First-principles data

Task: estimate the PBE0 result for rutile SnO2 (P42/mnm).
Answer: calculated band gap 3.41 eV
As measured, SnO2 (P42/mnm) has a band gap of 3.6 eV (300 K, optical).

Q: What does rev-vdW-DF2 give for orthorhombic As1 F1 Pb2 (No. 59) (remark: doubtful)?
A: The density of states within about 0.2 eV of the Fermi level is 0.096 states/eV per atom.

Task: estimate the HSE03 result for tetragonal O6 Sr2 Ti1 Zn1 (No. 123).
Answer: calculated band gap 0.00 eV

Task: estimate the GFN1-xTB (tight binding) result for monoclinic C5 Hf1 Si4 (No. 8).
Answer: shear modulus (Hill average) 86.76 GPa, Young's modulus (Hill average) 223.5 GPa, Poisson's ratio (Hill average) 0.288, longitudinal speed of sound in a polycrystal 7.805 km/s and transverse speed of sound in a polycrystal 4.257 km/s

Task: estimate the DFT-PBE result for cubic Co2 Ru1 Si1 (No. 225).
Answer: density of states within about 0.2 eV of the Fermi level 1.220 states/eV per atom, mean Fermi velocity 2.396 10⁵ m/s, spin polarisation near the Fermi level -53.13 % and largest spin moment on one atom 1.383 μB

Task: estimate the DFT (r2SCAN) result for orthorhombic Hf1 N1 Zr1 (No. 65) (remark: doubtful: it includes the strain energy of another functional's geometry).
Answer: energy of formation -1.41 eV/atom

Q: What does GFN1-xTB (tight binding) give for hexagonal ordered W0.5Mo0.5S2 (No. 187) (biaxially strained by +1% in the (0001) plane) (remark: doubtful: it relaxed to a cell whose proportions differ from the given one's by over 8%)?
A: The lowest optical phonon at the zone centre (negative if imaginary) is 22.79 cm⁻¹.

Task: estimate the hybrid DFT (HSE06) result for orthorhombic ordered Mg0.5Zn0.5Te (No. 65).
Answer: calculated smallest direct gap 2.379 eV

Q: What does DFT-PBEsol give for rhombohedral Mg6 O12 S1 Te1 (No. 148)?
A: The elastic constant C33 is 223.8 GPa, the elastic constant C44 is 78.90 GPa, the Poisson's ratio (Hill average) is 0.275, the longitudinal speed of sound in a polycrystal is 7.711 km/s, the transverse speed of sound in a polycrystal is 4.294 km/s and the elastic Debye temperature is 653.0 K.

Q: What does GFN1-xTB (tight binding) give for W4S7Se (P3m1)?
A: The hole mass (harmonic mean over directions) is 0.757 m_e.

Task: estimate the PBE+D3(BJ) result for monoclinic ordered Hf0.75Zr0.25S2 (No. 12) ([001] axis strained uniaxially by +3%).
Answer: volume 22.0 Å³/atom

Task: estimate the PBE0 result for orthorhombic ordered GaP0.25Sb0.75 (No. 25).
Answer: calculated smallest direct gap 1.496 eV